SevenNet-0 (machine-learned potential) gives Ag3Pd5Ni2 (#6) a V/N of 15.3 A^3/atom. vdW-DF2 predicts that Mg2Ga (#189) has a V/N of 21.3 A^3/atom. Experimentally, Mg2Ga (P-62c) has a volume of 20.15 Å³/atom (diffraction). DFT-r2SCAN predicts that Na2PtS2 (#71) (remark: doubtful) has a CBM effective mass of 0.42 m0. r2SCAN+SOC predicts that Ba2Cd2Au4ZnAg (#21) has a computed bandgap energy of 0.00 eV. r2SCAN+rVV10 gives MgHg7SSe7 (P3m1) a V/N of 28.2 A^3/atom. SevenNet-0 (machine-learned potential) gives BaGa2O4 (#5) a V/N of 16.4 A^3/atom. DFT-r2SCAN predicts that Cd2SnSSe2 (#156) (keeping the Cd2ZnSSe2 lattice) (remark: without LO-TO splitting) has a highest optical phonon frequency at Γ of 305 1/cm. DFT-HSE06 gives LiAlSe2 (I-42d) a computed bandgap energy of 3.97 eV. In the lab, LiAlSe2 (Pna21) shows a band gap of 3.6 eV (powder, optical band gap).